Simulation summary

* Mg₅HgS₄Se₂ (P3m1), -1.5% biaxial strain in the (11-20) plane: DFT-LDA hole conductivity effective mass (directional harmonic mean) 0.452 m₀
* YMn₃Ga₉ (C2/m): DFT (PBEsol) ΔEf -0.25 eV/atom
* SrZrN₂ (R3̄m): DFT-LDA (remark: without LO-TO splitting) highest phonon wavenumber at q = 0 (without LO–TO splitting) 603 cm^-1
* IrTeBr (Pmmn): DFT (PBEsol) computed band gap Eg 0.00 eV
* C₁₀H₄Cl₅NO₂S (P1̄), -1% uniaxial strain along [001]: rVV10 volume 14.8 Å^3/atom; vs experiment: unstrained C10H4Cl5NO2S (P-1): volume = 15.86 Å³/atom (294 K, diffraction)
* FeCoNi3 (Imm2): EAM (force field) shear modulus (VRH average) 68.48 GPa, VRH-averaged elastic modulus E 180.5 GPa, isotropic Poisson ratio (VRH) 0.318, polycrystalline P-wave velocity 5.421 km/s, isotropic aggregate VS 2.802 km/s, elastic-constant Debye temperature TD 419.0 K
* MnNiGa₂ (P4/mmm): MS2 mean density of states in a window of roughly ±0.2 eV centred on EF 0.362 states/eV per atom, avg. Fermi velocity vF 4.935 10⁵ m/s, spin polarisation near the Fermi level -21.86 %, maximum site-projected spin moment 2.437 μB
* Ge₂SSe (Pmn2₁), +1.6% biaxial strain in the (010) plane, other dimensions held: HSE06@PBE computed smallest direct gap 1.817 eV; vs experiment: unstrained Ge2SSe (alloy, Pnma): smallest direct gap = 1.38 eV (polarised absorption and photoreflectance)
* Ag₇Ni₂ (I4/mmm), started as I4/mmm: WC mean density of states in a window of roughly ±0.2 eV centred on EF 0.603 states/eV per atom
* Li₄HgP₂ (R3̄m): DFT (PBEsol) volume 18.6 Å^3/atom
* Sn₃Pb₂Si₃ (P3m1), at 2 GPa: r2SCAN meta-GGA computed band gap Eg 0.00 eV
* C₇H₁₀NO₅P (P1̄), at 2 GPa: HSE06+D3(BJ) (remark: without LO-TO splitting) highest phonon wavenumber at q = 0 (without LO–TO splitting) 3289 cm^-1